First-principles data

compound, symmetry, system, method, remark, result, lab value
rhombohedral GaAlN2, R3m, -1.5% uniaxial strain along [11-20], PBE0@PBE, -, calculated band gap 4.65 eV, -
shandite-type Ni3Sn2S2, -, +1% biaxial strain in the (10-10) plane, GGA-PBEsol, -, c-axis lattice parameter 13.17 Å; crystal density 7.099 g/cm³; avg. NN distance r_NN 2.317 Å; shortest Sn–neighbor distance in the first coordination shell 2.685 Å; longest Sn–X distance (X = first-shell neighbor) 2.890 Å; (10-10) out-of-plane strain -0.954 %, "unstrained Ni3Sn2S2 (R-3m): a = 5.465, c = 13.196 Å (powder X-ray diffraction); unstrained Ni3Sn2S2 (rhombohedral, R-3m): density 6.97 g/cm³ (calculated from X-ray cell)"
pyrite-type nickel diarsenide, Pa-3, -, GGA-PBE, -, V/N 16.2 Å³ per atom, volume 16.01 Å³/atom (diffraction)
rhombohedral Ga2PSb, R3m, -3.6% biaxial strain in the (11-20) plane, GGA-PBE, -, V/N 24.1 Å³ per atom, -
monoclinic ZrPtSe4, P2/m, +3.38% shear strain between [001] and [010], SevenNet-0+D3(BJ) (machine-learned potential), -, wavenumber of the lowest-lying optical phonon at the Brillouin zone centre (negative if imaginary) -26.57 1/cm, -
wurtzite CuI, P63mc, -0.8% uniaxial strain along [0001], GGA-PBE, -, mean transverse strain ε_trans 0.207 %, -
TaMoS4, -, "two-dimensional crystal, +3% biaxial strain in its plane", GGA-PBEsol, -, work function φ 6.07 eV, -
orthorhombic WTi3Si4, Pmm2, -, LAK, -, N(E) within ~0.2 eV of E_F 0.428 states/eV per atom, -
monoclinic Ag5CuSn2, Pm, -2% uniaxial strain along [010], r2SCAN meta-GGA, -, V/N 18.0 Å³ per atom, -
trigonal In6N5P, P3m1, -0.8% biaxial strain in the (0001) plane, GFN1-xTB (tight binding), -, strain-induced change in total energy 0.882 meV/atom; mean in-plane stress σ_∥ (positive = tensile) -0.905 GPa, -
orthorhombic GeSi3, Pmm2, -, DFT-LDA, doubtful, electron effective mass m* 0.33 m0, -
tetragonal Pb2MoWO8, I-4, -, GGA-PBE, -, electron effective mass m* 1.28 m0, -
trigonal Ga4TeSe2S, P3m1, -3.6% biaxial strain in the (0001) plane, PBE+D3(BJ), -, strain-induced change in total energy 23.41 meV/atom; mean in-plane stress σ_∥ (positive = tensile) -4.440 GPa, -
TaNbC, P2/m, -, GGA-PBEsol, -, shortest C–neighbor distance in the first coordination shell 2.177 Å; longest C–X distance (X = first-shell neighbor) 2.180 Å, -
tetragonal RhPtCd4, I4/mmm, -, GGA-PBEsol, "doubtful: the k-mesh, or the interpolation on it, may be too coarse", N(E) within ~0.2 eV of E_F 0.350 states/eV per atom, -
Heusler Co2MnSb, -, -, GGA-PBE, -, avg. NN distance r_NN 2.606 Å; lattice constant a 6.017 Å; average Sb-site bond length (8 nearest neighbors) 2.606 Å, -